DFT results

Rh₂Pt₅ (#12), +2% uniaxial strain along [100] | r2SCAN | DOS within ~0.2 eV of EF 1.792 states/eV per atom | elastic strain energy 3.367 meV/atom | uniaxial tensile stress (negative in compression) 3.538 GPa
In₅AlP₃Sb₃ (#38), +0.8% uniaxial strain along [010] | HSE06 | DOS within ~0.4 eV of EF 0.294 states/eV per atom | elastic strain energy 0.568 meV/atom | uniaxial tensile stress (negative in compression) 0.942 GPa
SrPbGe₂O₆ (#225), -0.75% uniaxial strain along [111] | HSE06 | theoretical energy gap 1.3 eV
PtAl4Ga (P4/mmm) | r2SCAN+SOC | ΔEf -0.5 eV atom⁻¹
Y₃PS₂ (#12), C2/m order | MACE-MPA-0 (machine-learned potential) | volume per atom 22 A^3/atom
ordered In₀.₇₅Ga₀.₂₅As (#38), +4.5% biaxial strain in the (001) plane, other dimensions held | PET-MAD-S 1.6 (machine-learned potential) | elastic strain energy 42.21 meV/atom | mean in-plane stress (negative in compression) 4.787 GPa
Rb₂SnPbAsBi (#6) | r2SCAN | theoretical energy gap 0.3 eV
C₇H₇ClO₄ (#2), at 2 GPa | HSE06+D3(BJ) (remark: doubtful: the cell isn't fully relaxed) | volume per atom 9 A^3/atom; vs measured: C7H7ClO4 (P-1) at ambient pressure: volume 10.36 Å³/atom (120 K, diffraction)